DFT results

* ordered Cd₀.₈Zn₀.₂Se in I-4m2, #119: PBEsol+D3(BJ) electron band mass 0.07 mₑ
* ordered SrHf₀.₅Ti₀.₅O₃ in I4/m, #87: GGA-PBEsol (remark: doubtful) electron band mass 0.77 mₑ
* ordered Mg₀.₅Zn₀.₅Te₀.₂₅Se₀.₇₅ in Fmm2, #42: GGA-PBE lowest optical-branch frequency at the BZ center (negative for an imaginary mode) 63.74 cm-1, relative permittivity ε_r (electronic contribution, averaged over directions) 6.217, orientationally averaged refractive index in the long-wavelength limit 2.493
* CoPt2Ni2 in Imm2: GGA-PBE average DOS within approximately ±0.2 eV of the Fermi level 1.245 states/eV per atom, spin polarization near the Fermi level -67.76 %, maximum site-projected spin moment 1.889 μ_B
* Li5Ta3Cr3 in Cmcm: GGA-PBE ΔH_f 0.5 eV atom⁻¹
* matlockite-type SrFBr, -3% axial strain along [110] at fixed cross-section: r²SCAN electron band mass 0.51 mₑ
* Nb₂RuCu intermetallic in P4/mmm, #123: vdW-DF2 calculated VBM–CBM gap 0.0 eV
* 2H beta-gallium selenide: HSE06@PBE calculated VBM–CBM gap 1.6 eV; vs experimental value: band gap 1.98 eV (295 K, optical absorption)